First-principles data

r2SCAN meta-GGA gives B2 CoAl (Pm-3m) a volume per atom of 11 Å³/atom.

GGA-PBEsol gives B2 ZnY (-1.5% uniaxial strain along [001]) a volume per atom of 22 Å³/atom. Experiment gives unstrained ZnY (Pm-3m) a volume of 22.90 Å³/atom (diffraction).

PET-OMat-S (machine-learned potential) predicts that B6P (R-3m) has a volume per atom of 9 Å³/atom.

r2SCAN meta-GGA gives ilmenite-type MgSnO3 (R-3) a volume per atom of 11 Å³/atom.

DFT-LDA gives antifluorite Rb2S (Fm-3m) (at 6 GPa) a volume per atom of 29 Å³/atom. In experiments on Rb2S (Fm-3m) at ambient pressure, the volume is 37.31 Å³/atom (diffraction).

PET-OMAD-S (machine-learned potential) predicts that rock-salt ZrC (Fm-3m) (at 6 GPa) has a volume per atom of 12 Å³/atom. Measurements on ZrC (Fm-3m) at ambient pressure find a volume of 12.98 Å³/atom (298 K, diffraction).

PET-OMAD-S (machine-learned potential) predicts that LiI (Fm-3m) (at 1 GPa) has a volume per atom of 25 Å³/atom. In experiments on LiI (Fm-3m) at ambient pressure, the volume is 27.00 Å³/atom (diffraction).

PW91 gives Hf2TaC2N (P-3m1) a volume per atom of 12 Å³/atom.

DFT-LDA gives rock-salt BaSe a volume per atom of 34 Å³/atom. In experiments on it, the volume is 35.94 Å³/atom (diffraction).

vdW-DF-C09 predicts that NbC (P-6m2) has a volume per atom of 11 Å³/atom. Experimentally, NbC (Fm-3m) has a volume of 11.16 Å³/atom (diffraction).

GGA-PBEsol predicts that MgZnSSe (P3m1) (-1% biaxial strain in the (0001) plane) has a volume per atom of 22 Å³/atom.

PET-OMAD-S (machine-learned potential) predicts that hexagonal NiSb has a volume per atom of 17 Å³/atom. Experimentally, it has a volume of 17.22 Å³/atom (diffraction).